DFT results

We ran B3PW91 on BT2 (space group Pnma) (under biaxial strain of +0.75% in the (100) plane) and found that its calculated energy gap is 4.69 eV. In experiments on unstrained BaTi2O5 (C2), the band gap is 3.4 eV (single crystal, optical absorption edge).